Calculated properties

1. LaGa2 (Fd-3m): r²SCAN density of electronic states g(E) within roughly 0.2 eV on either side of the Fermi level 0.516 states/eV per atom, G$_{H}$ 42.32 GPa, E$_{VRH}$ 105.9 GPa, C$_{11}$ 142.1 GPa, C$_{12}$ 35.28 GPa, C$_{44}$ 36.20 GPa
2. Cu$_{2}$Bi$_{2}$O$_{2}$SSe (No. 99): r2SCAN+D4 (remark: doubtful: it includes the strain energy of another functional's geometry) formation enthalpy -0.82 eV per atom
3. CsRbMgCrH$_{6}$ (No. 156), no spin: LDA calculated VBM–CBM gap 0.00 eV
4. ZrAg$_{3}$ (No. 221): TM average volume per atom 18.6 Å^3/atom
5. C$_{18}$H$_{12}$N$_{4}$ (No. 2): HISS (remark: doubtful) direction-averaged hole mass m$_{h}$ (harmonic mean) 0.877 m_0
6. MoFeIrPb (No. 160), on the lattice of MoFeIrGe: r2SCAN-L density of electronic states g(E) within roughly 0.4 eV on either side of the Fermi level 0.827 states/eV per atom, maximum local spin moment 2.441 Bohr magnetons
7. TiVO$_{4}$ (No. 109): r²SCAN density of electronic states g(E) within roughly 0.4 eV on either side of the Fermi level 0.285 states/eV per atom, spin polarization around the Fermi energy 99.85 %, maximum local spin moment 1.055 Bohr magnetons
8. RhCoAl2 (Fm-3m): HSE06 calculated VBM–CBM gap 0.00 eV
9. TeAsI (Cm), Pm order with 50% unlike pairs: rev-vdW-DF2 average volume per atom 31.7 Å^3/atom
10. zinc(II) sulfide (No. 186): PBEsol average volume per atom 19.2 Å^3/atom; vs experiment: volume 19.78 Å³/atom (16-layer polytype, diffraction)
11. C$_{5}$N$_{4}$ (No. 161), +2% biaxial strain in the (11-20) plane: HSE06+D3 calculated direct band gap 7.721 eV, optical transition energy (median) 10.38 eV, ΔE vs. the undeformed cell 0.077 meV per atom, mean in-plane stress (negative in compression) 0.358 GPa
12. Hf$_{2}$Cu$_{2}$PbSiAs$_{2}$ (No. 115): r²SCAN K$_{0}$ 121 GPa
13. silver bismuth ditelluride (No. 160): optPBE-vdW direction-averaged hole mass m$_{h}$ (harmonic mean) 0.269 m_0
14. Hf2ZrNbO8 (P-42m): r²SCAN formation enthalpy -3.52 eV per atom
15. thallium indium selenide (No. 140), on the lattice of TlInTe2: r²SCAN calculated direct band gap 1.357 eV; vs experiment: unstrained TlInSe2 (TlSe type, I4/mcm): smallest direct gap 1.36 eV (single crystal, forbidden direct transition fit, optical absorption)
16. KBaP (F-43m), +2.4% biaxial strain in the (110) plane, other dimensions held: AK13 (remark: doubtful) m$_{e}$* 1.43 m_0